Compound, Symmetry, System, experimental value, Method, Remark, Result
Ba5Pa4O15, No. 165, compare: mixture, -, DFT-LDA, -, LDA equilibrium volume 16.35 Å^3/atom; LDA formation energy -3.635 eV/atom
Pb4Ru4O13, F-43m, compare: elements, -, DFT-LDA, -, LDA equilibrium volume 12.31 Å^3/atom; LDA formation energy -1.419 eV/atom; maximum local magnetic moment (LDA) 0.00 μ_B
K2BeSiS4, No. 13, compare: mixture, -, DFT-LDA, -, LDA equilibrium volume 22.16 Å^3/atom; LDA formation energy -1.149 eV/atom
NaTi5O4, P-3m1, compare: mixture, -, DFT-LDA, -, LDA equilibrium volume 10.90 Å^3/atom; LDA formation energy -2.360 eV/atom
Hf4Pd7Zn4, No. 215, compare: mixture, -, DFT-LDA, -, LDA equilibrium volume 15.89 Å^3/atom; LDA formation energy -0.596 eV/atom
Ba2La5As4S3, I4/mmm, compare: mixture, -, DFT-LDA, -, LDA equilibrium volume 28.06 Å^3/atom; LDA formation energy -1.815 eV/atom
SrNi7Al8, R3m, compare: mixture, -, DFT-LDA, -, LDA equilibrium volume 13.78 Å^3/atom; LDA formation energy -0.603 eV/atom
Pb2Sc5Zr2N6, P63/mmc, compare: mixture, -, DFT-LDA, -, LDA equilibrium volume 13.63 Å^3/atom; LDA formation energy -1.833 eV/atom
Si4N5, C2/m, compare: mixture, -, DFT-LDA, -, LDA equilibrium volume 11.03 Å^3/atom; LDA formation energy -1.323 eV/atom
NdSc7Hf8N16, No. 166, compare: mixture, -, DFT-LDA, 4f levels left out, LDA equilibrium volume 11.32 Å^3/atom; LDA formation energy -2.208 eV/atom
Ta6Au2C3, No. 166, compare: mixture, -, DFT-LDA, -, LDA equilibrium volume 13.99 Å^3/atom; LDA formation energy -0.536 eV/atom
ScFeP, No. 62, compare: mixture, -, DFT-LDA, -, LDA equilibrium volume 12.91 Å^3/atom; LDA formation energy -1.203 eV/atom; maximum local magnetic moment (LDA) 0.00 μ_B
Zr21Si6C6N22, No. 164, compare: mixture, -, DFT-LDA, -, LDA equilibrium volume 11.27 Å^3/atom; LDA formation energy -1.706 eV/atom
Ca5YGe3, No. 44, compare: mixture, -, DFT-LDA, -, LDA equilibrium volume 27.99 Å^3/atom; LDA formation energy -0.645 eV/atom
cubic Laves phase ThMg2, -, compare: elements, volume 26.23 Å³/atom (diffraction); ThMg2 (phase not stated): formation enthalpy -7.5 kcal/mol (298 K), DFT-LDA, -, LDA equilibrium volume 24.47 Å^3/atom; LDA formation energy 0.041 eV/atom
SrCa3Y2Hf8Cu3Te6, No. 139, compare: mixture, -, DFT-LDA, -, LDA equilibrium volume 23.91 Å^3/atom; LDA formation energy -0.887 eV/atom
CsBe2ScAl6V2O18, R-3m, compare: mixture, -, DFT-LDA, -, LDA equilibrium volume 10.87 Å^3/atom; LDA formation energy -3.158 eV/atom
CrAl3C3, No. 194, compare: mixture, -, DFT-LDA, -, LDA equilibrium volume 10.25 Å^3/atom; LDA formation energy 0.049 eV/atom; maximum local magnetic moment (LDA) 2.06 μ_B
Lu15MgTi7SbO40, No. 1, compare: mixture, -, DFT-LDA, -, LDA equilibrium volume 13.33 Å^3/atom; LDA formation energy -3.548 eV/atom
Ni2IrPt2, R-3m, compare: mixture, -, DFT-LDA, -, LDA equilibrium volume 12.88 Å^3/atom; LDA formation energy -0.014 eV/atom; maximum local magnetic moment (LDA) 0.00 μ_B
TmTi31C32, No. 12, compare: mixture, -, DFT-LDA, 4f levels left out, LDA equilibrium volume 9.80 Å^3/atom; LDA formation energy -0.894 eV/atom
Y5Cu4Sb3, No. 164, compare: mixture, -, DFT-LDA, -, LDA equilibrium volume 22.37 Å^3/atom; LDA formation energy -0.695 eV/atom
Ba4CuNiTi2O12, No. 8, compare: mixture, -, DFT-LDA, -, LDA equilibrium volume 12.39 Å^3/atom; LDA formation energy -2.663 eV/atom; maximum local magnetic moment (LDA) 0.36 μ_B
Hf(CN2)2, No. 136, compare: mixture, -, DFT-LDA, -, LDA equilibrium volume 16.61 Å^3/atom; LDA formation energy -0.640 eV/atom